DFT results

| Crystal | Symmetry | System | experiment | Functional | Remark | Index of refraction (n) | Optical anisotropy Δn |
|---|---|---|---|---|---|---|---|
| RTA (AsO₅RbTi) | - | - | refractive index = 1.885 (orthorhombic, single crystal, at 1064 nm, greatest principal value), size of the birefringence = 0.0782 (at 1064 nm) | GGA-PBE | of the electrons alone, at long wavelengths | 1.95 | 0.100 |
| B1 BaS | - | - | refractive index = 2.155 (B1, rock salt, at 589 nm) | RPBE | of the electrons alone, at long wavelengths | 2.13 | 0.000 |
| tetragonal spinel LiNbO₄Zn | - | at the r2SCAN+D4 geometry | - | r²SCAN | of the electrons alone, at long wavelengths | 2.06 | 0.0438 |
| B2 BrTl | - | - | refractive index = 2.418 (cubic, at 589 nm) | BLYP | of the electrons alone, at long wavelengths | 2.25 | 0.000 |
| O₃PrSc | Pnma, #62 | - | O3PrSc (Pnma): refractive index = 2.2 (film, ellipsometry at 400 nm) | HSE | of the electrons alone, at long wavelengths | 2.07 | 0.0470 |
| zinc blende BN | - | - | refractive index = 2.1 (zincblende); BN (hexagonal layered (hBN), P63/mmc): size of the birefringence = 0.9 (single crystal, at 250 nm, optically negative, imaging spectroscopic ellipsometry) | LDA | of the electrons alone, at long wavelengths | 2.14 | 0.000 |
| B₂Ni₃O₆ | Pnnm, #58 | - | - | LDA | of the electrons alone, at long wavelengths | 3.17 | 0.321 |
| cubic BaF₂ | Fm3̄m, #225 | - | refractive index = 1.47 (at 800 nm) | r2SCAN+D3 | of the electrons alone, at long wavelengths | 1.51 | 0.000 |
| rock salt MgS | - | geometry optimized with r2SCAN | refractive index = 2.271 (B1, at 589 nm) | r2SCAN with independent particles and G0W0's gap, at long wavelengths | - | 2.16 | 0.000 |
| perovskite O₃ScSm | - | - | O3ScSm (Pnma): refractive index = 2.07 (film, ellipsometry at 400 nm) | PBE0 | of the electrons alone, at long wavelengths | 2.04 | 0.0502 |
| cubic AsB | F4̄3m, #216 | - | refractive index = 3.02 (single crystal, at 778 nm, Brewster angle) | PBE0 | of the electrons alone, at long wavelengths | 2.97 | 0.000 |
| BaTe4O9 | C2/c | - | - | r2SCANh | of the electrons alone, at long wavelengths | 1.97 | 0.179 |
| α-B₃BiO₆ | C2, #5 | - | refractive index = 1.784 (single crystal, at 1064 nm, middle principal value, 298 K) | r2SCAN+D3 | of the electrons alone, at long wavelengths | 1.84 | 0.164 |
| spinel CdCr2S4 | Fd-3m | on the r2SCAN+rVV10 structure | refractive index = 2.97 (spinel, at 1500 nm, 298 K, ellipsometry) | HSE | on the structure from r²SCAN+rVV10, of the electrons alone, at long wavelengths | 2.71 | 0.000 |
| wurtzite GaN | - | - | refractive index = 2.4 (hexagonal) | B3LYP | of the electrons alone, at long wavelengths | 2.28 | 0.0295 |
| orthorhombic Sb2Se3 | Pnma | - | refractive index = 5.132 (at 633 nm, crystalline state, ellipsometry) | GGA-PBEsol | of the electrons alone, at long wavelengths | 4.63 | 1.19 |
| stibnite S₃Sb₂ | - | - | refractive index = 4.49 (stibnite, at 589.3 nm, lower of two directional values), size of the birefringence = 0.37 (stibnite, single crystal, at 431 nm, difference of two measured principal indices) | r2SCAN+rVV10 | of the electrons alone, at long wavelengths | 3.35 | 0.892 |
| geikielite (MgO₃Ti) | R3̄, #148 | - | refractive index = 2.19 (geikielite (hexagonal), mean index) | revPBE | of the electrons alone, at long wavelengths | 2.16 | 0.299 |
| wulfenite (MoO₄Pb) | I4₁/a, #88 | - | refractive index = 2.303 (mean index), size of the birefringence = 0.122 (wulfenite, at 589 nm) | r2SCAN0 | of the electrons alone, at long wavelengths | 2.10 | 0.0706 |
| cubic SZn | - | - | refractive index = 2.4 (zincblende, 300 K); SZn (wurtzite, P63mc): size of the birefringence = 0.02 | HSEsol | of the electrons alone, at long wavelengths | 2.29 | 0.000 |
| zinc blende CuI | - | - | refractive index = 2.378 (at 532 nm) | PBE+D3 | of the electrons alone, at long wavelengths | 2.54 | 0.000 |
| rock salt FRb | Fm3̄m, #225 | - | refractive index = 1.346 (at 10000 nm) | LDA | of the electrons alone, at long wavelengths | 1.49 | 0.000 |
| CdCl2-type Cl₂Ni | R3̄m, #166 | - | - | GGA-PBEsol | of the electrons alone, at long wavelengths | 2.28 | 0.595 |
| chalcopyrite As₂SiZn | - | - | refractive index = 3.1 (experimental value quoted from a compilation) | B3LYP | of the electrons alone, at long wavelengths | 3.25 | 0.0299 |
| hedenbergite (CaFeO₆Si₂) | - | - | refractive index = 1.74 (hedenbergite, at 589 nm, mean refractive index), size of the birefringence = 0.025 (hedenbergite, single crystal, at 589 nm, natural mineral, gamma minus alpha) | PBEsol+U | of the electrons alone, at long wavelengths, on the crystal relaxed again in that, with a U of 3.5 eV on Fe | 1.83 | 0.0353 |
| Ruddlesden-Popper Sr2TiO4 | I4/mmm | on the r2SCAN+rVV10 structure | - | r²SCAN | of the electrons alone, at long wavelengths | 2.13 | 0.0520 |
| Ba₂EuO₆Sb | Fm3̄m, #225 | - | - | HSE | of the electrons alone, at long wavelengths | 1.97 | 0.00709 |
| rock salt BrRb | - | at the r2SCAN+rVV10 geometry | refractive index = 1.525 (at 10000 nm) | r2SCAN+rVV10 with independent particles and G0W0's gap, at 589 nm | - | 1.54 | 0.000 |
| brucite Mg(OH)2 | P-3m1 | - | refractive index = 1.57, size of the birefringence = 0.02 (brucite, single crystal, at 589 nm) | r2SCAN0 | of the electrons alone, at long wavelengths | 1.54 | 0.0142 |
| trigonal Se | P3₂21, #154 | - | refractive index = 2.737 (trigonal, class 32, single crystal, at 1150 nm, in the basal plane), size of the birefringence = 1.04 (trigonal) | revPBE | it relaxed far from the starting structure; of the electrons alone, at long wavelengths | 1.77 | 0.963 |
| Ba3MgSb2O9 | P63/mmc | - | - | HSE | of the electrons alone, at long wavelengths | 1.88 | 0.0290 |
| cubic F₂Sr | - | - | refractive index = 1.429 (at 2000 nm) | RPBE | of the electrons alone, at long wavelengths | 1.47 | 0.000 |